WC predicts that Mg2Hg3Zn3S8 [P3m1] (+2% biaxial strain in the (0001) plane) has a computed band gap of 0.40 eV.
optB88-vdW predicts that cubic SrTiO3 [Pm-3m] has a computed smallest direct gap of 2.180 eV. In experiments on SrTiO3 (Pm-3m), the smallest direct gap is 3.74 eV (photoelectrolysis quantum efficiency).
DFT-LDA predicts that In4P3N [P-43m] has a Vickers hardness (empirical estimate) of 5.166 GPa, a longitudinal speed of sound in a polycrystal of 4.915 km/s, a transverse speed of sound in a polycrystal of 2.541 km/s and an elastic Debye temperature of 301.4 K.
DFT (PBEsol) gives MgYGa [No. 189] a volume of 21.9 Å³/atom. Experiment gives it a volume of 22.47 Å³/atom (293 K, diffraction).
DFT (PBEsol) predicts that AuCoAs [No. 189] (under 2.5 GPa) has a volume of 14.7 Å³/atom.
PET-OMat-S (machine-learned potential) gives Mn5CdSe [No. 123] a bulk modulus of 42 GPa.
r2SCAN meta-GGA predicts that NaCl-type RbH has a volume of 27.0 Å³/atom. In experiments on it, the volume is 27.35 Å³/atom (298 K, diffraction).
PBEsol+U predicts that Cd3S2Se [P3m1] (at 3 GPa) has a computed band gap of 0.72 eV.
DFT (PBEsol) predicts that Li6MnO4 [No. 186] has a formation energy of -1.66 eV/atom.
HSE06 hybrid DFT gives CdCu3SnSiO8 [R3m] a largest spin moment on one atom of 0.755 μB.
DFT (PBE) predicts that Ga2NAs [No. 156] ((10-10) in-plane biaxial strain of -1%) has a volume of 17.2 Å³/atom.
CHGNet 0.3.0 (machine-learned potential) gives Nb2O5 [I4/mmm] a volume of 19.6 Å³/atom. In experiments on Nb2O5 (C2/c), the volume is 11.91 Å³/atom (diffraction).